First-principles data

When β-MoTe2 is calculated with LDA (remark: doubtful: it includes the strain energy of another functional's geometry), the formation enthalpy is -0.20 eV atom⁻¹. Experiment gives it a formation enthalpy of -84 kJ/mol (powder, 298.15 K, quoted from O'Hare and Hope).
We ran GGA-PBEsol on Sn3PbSe4 (Pm-3m) and found that its formation enthalpy is -0.45 eV atom⁻¹.
We ran PBE+D3(BJ) on 1T-SnSe2 (P-3m1, no. 164) and found that its formation enthalpy is -0.37 eV atom⁻¹. As measured, it has a formation enthalpy of -125 kJ/mol (298 K).
When HfWN2 (P-6, no. 174) is calculated with r²SCAN (remark: doubtful: it includes the strain energy of another functional's geometry), the formation enthalpy is -1.19 eV atom⁻¹.
When ordered Si2.5Ge0.5N4 (I-4, no. 82) is calculated with LDA, the formation enthalpy is -1.25 eV atom⁻¹.
We ran GGA-PBEsol on VWO5 (Pmma, no. 51) (remark: doubtful: it includes the strain energy of another functional's geometry) and found that its formation enthalpy is -2.15 eV atom⁻¹.
We ran PET-MAD-S 1.6+D3(BJ) (machine-learned potential) on SiSe2 (Ibam, no. 72) and found that its formation enthalpy is -0.50 eV atom⁻¹. As measured, it has a formation enthalpy of -180 kJ/mol (298 K, thermochemical tables).
When LiO4I (I4_1/a, no. 88) is calculated with PBEsol+D3 (remark: doubtful: it relaxed to a cell whose proportions differ from the given one's by over 8%), the formation enthalpy is -0.58 eV atom⁻¹.
We ran r²SCAN on ordered K2Sn0.5Si0.5O3 (P2_1/m, no. 11) (remark: doubtful) and found that its formation enthalpy is -2.11 eV atom⁻¹.
We ran TPSS on In3PAs2 (Imm2, no. 44) (remark: doubtful: it includes the strain energy of another functional's geometry) and found that its formation enthalpy is -0.19 eV atom⁻¹.
When IrCoPd2As2 (Pmn2_1, no. 31) is calculated with LAK (remark: doubtful: it includes the strain energy of another functional's geometry), the formation enthalpy is -0.20 eV atom⁻¹.
When Sc5InO9 (Cm, no. 8) is calculated with SevenNet-0 (machine-learned potential), the formation enthalpy is -3.18 eV atom⁻¹.
We ran PBE+D3(BJ) on ordered BiBr0.5I2.5 (Cm, no. 8) and found that its formation enthalpy is -0.83 eV atom⁻¹.
When ordered Ga0.8Al0.2As0.4P0.2Sb0.4 (Cm, no. 8) is calculated with GGA-PBE, the formation enthalpy is -0.28 eV atom⁻¹.
We ran r2SCAN+D3(BJ) on AgCu2Sn (P-6m2, no. 187) (remark: doubtful: it includes the strain energy of another functional's geometry) and found that its formation enthalpy is 0.23 eV atom⁻¹.
When MgCdSe2O8 (C2/m) is calculated with GGA-PBE, the formation enthalpy is -1.11 eV atom⁻¹.
When Al2CS (R3m, no. 160) is calculated with GGA-PBEsol, the formation enthalpy is -0.44 eV atom⁻¹.
When ordered GaSe0.25S0.75 (Cm, no. 8) is calculated with SevenNet-0+D3(BJ) (machine-learned potential), the formation enthalpy is -0.68 eV atom⁻¹.
When Se5S4 (P1, no. 1) is calculated with LDA (remark: doubtful: it includes the strain energy of another functional's geometry), the formation enthalpy is 0.00 eV atom⁻¹.
When a sheet of Sn3SSe5 (R3, no. 146) (1 ML) is calculated with r²SCAN (remark: doubtful: it includes the strain energy of another functional's geometry), the formation enthalpy is -0.43 eV atom⁻¹.
When MoV4Si3 (I4/mcm, no. 140) is calculated with PET-MAD-S 1.6 (machine-learned potential), the formation enthalpy is -0.56 eV atom⁻¹.
When Cr2NCl (P3m1, no. 156) is calculated with PET-OMat-S (machine-learned potential), the formation enthalpy is -0.40 eV atom⁻¹.
When Zr3C2 (R-3c, no. 167) is calculated with vdW-DF-C09 (remark: doubtful: it includes the strain energy of another functional's geometry), the formation enthalpy is -0.75 eV atom⁻¹.
When In5Al3P3Sb5 (Pm) is calculated with SevenNet-l3i5 (machine-learned potential), the formation enthalpy is -0.19 eV atom⁻¹.
When a sheet of BiSbSTe2 (R3m, no. 160) (1 ML) is calculated with PET-OMat-S (machine-learned potential) (remark: doubtful: it includes the strain energy of another functional's geometry), the formation enthalpy is -0.18 eV atom⁻¹.
When chalcopyrite MgSiN2 is calculated with PW91 (remark: doubtful: it includes the strain energy of another functional's geometry), the formation enthalpy is -1.19 eV atom⁻¹.
We ran MACE-MPA-0 (machine-learned potential) on CoI2 (P-3m1, no. 164) (remark: doubtful: it includes the strain energy of another functional's geometry) and found that its formation enthalpy is -0.14 eV atom⁻¹. In the lab, it shows a formation enthalpy of -88.7 kJ/mol (298 K).
When thortveitite-type Mg2As2O7 is calculated with r²SCAN, the formation enthalpy is -2.05 eV atom⁻¹.
When In2Al5 (R-3m, no. 166) is calculated with GGA-PBE, the formation enthalpy is 0.14 eV atom⁻¹.
When Ni3Fe (I4/mmm, no. 139) is calculated with GGA-PBE, the formation enthalpy is -0.07 eV atom⁻¹.
We ran PBE+D3(BJ) on In9Ga3Se9Te2S (P31m, no. 157) and found that its formation enthalpy is -0.44 eV atom⁻¹.
We ran r2SCAN+rVV10+SOC on ordered In0.5Ga0.5Te0.75S0.25 (R3m, no. 160) (remark: doubtful: it includes the strain energy of another functional's geometry) and found that its formation enthalpy is -0.39 eV atom⁻¹.